Computed values

In experiments on C5H6N2O4 (P-1) at ambient pressure, the volume is 9.88 Å³/atom (293 K, diffraction).
Task: estimate the rVV10 result for triclinic C$_{5}$H$_{6}$N$_{2}$O$_{4}$ in No. 2 (under 1.5 GPa).
Answer: atomic volume 8.6 A^3/atom

Q: What does DFT (r2SCAN) give for monoclinic PbSn$_{3}$Pd$_{2}$Ca$_{2}$ in No. 8?
A: The electronic DOS in a window of about ±0.2 eV centered on the Fermi energy is 0.344 states/eV per atom.